{"formula": "(100) O4RuTi surface", "sg": "P-421m, #113", "case": "7.0 Å slab", "xc": "r2SCAN+SOC", "vacuum work function [eV]": 6.6}
{"formula": "STi", "case": "film with its surfaces parallel to the (10-10) planes, ≈8 Å thick, S → O substitution at the outermost S sites", "xc": "DFT (PBE)", "vacuum work function [eV]": 2.6}
{"formula": "(001) rocksalt BiSc surface", "sg": "Fm-3m, #225", "case": "14.9 Å slab", "xc": "BLYP", "vacuum work function [eV]": 3.6}
{"formula": "S4TaW", "sg": "Pmma, #51", "case": "2D slab, 2L", "xc": "WC+SOC", "vacuum work function [eV]": 5.9}
{"formula": "(11-20) CSi5 surface", "sg": "P3m1, #156", "case": "7.2 Å slab", "xc": "DFT (PBEsol)", "vacuum work function [eV]": 4.8}
{"formula": "NiAuSn2", "sg": "P-3m1", "case": "(11-20) surface, 4.2 Å film", "xc": "DFT (PBE)", "vacuum work function [eV]": 4.2}
{"formula": "AlV", "sg": "P-6m2", "case": "(11-20) surface, 5.5 Å film", "xc": "DFT (PBE)", "vacuum work function [eV]": 4.1}
{"formula": "(11-20) C2CrTi surface", "sg": "R-3m, #166", "case": "8.8 Å slab", "xc": "DFT (PBEsol)", "remark": "doubtful", "vacuum work function [eV]": 4.5}
{"formula": "(110) C2HfZr surface", "sg": "P4/mmm, #123", "case": "4.6 Å slab", "xc": "DFT (PBEsol)", "vacuum work function [eV]": 3.1}
{"formula": "(100) C2GeSi2Sn surface", "sg": "Imm2, #44", "case": "4.7 Å slab", "xc": "DFT (PBEsol)", "vacuum work function [eV]": 4.7}
{"formula": "S2Ta", "sg": "R-3m, #166", "case": "2D slab, 3L", "xc": "MS2", "vacuum work function [eV]": 5.2, "measured": "S2Ta (P63/mmc): work function 5.6 eV"}
{"formula": "(110) Al2Co2Ti surface", "sg": "I4mm, #107", "case": "6.0 Å slab", "xc": "DFT (PBEsol)", "vacuum work function [eV]": 4.6}
{"formula": "(010) Ge4NbTi surface", "sg": "Amm2, #38", "case": "3.7 Å slab", "xc": "DFT (PBE)", "vacuum work function [eV]": 4.5}
{"formula": "(010) Al3Ni surface", "sg": "C2/m, #12", "case": "5.6 Å slab", "xc": "DFT (PBE)", "vacuum work function [eV]": 4.4}
{"formula": "(110) L10 FeNi surface", "case": "7.0 Å slab", "xc": "DFT-LDA", "vacuum work function [eV]": 4.7}
{"formula": "(10-11) Fe2O3 surface", "sg": "R-3c, #167", "case": "7.8 Å slab", "xc": "DFT (PBEsol)", "vacuum work function [eV]": 5.2, "measured": "Fe2O3 (γ, spinel type, Fd-3m): work function 3.9 eV"}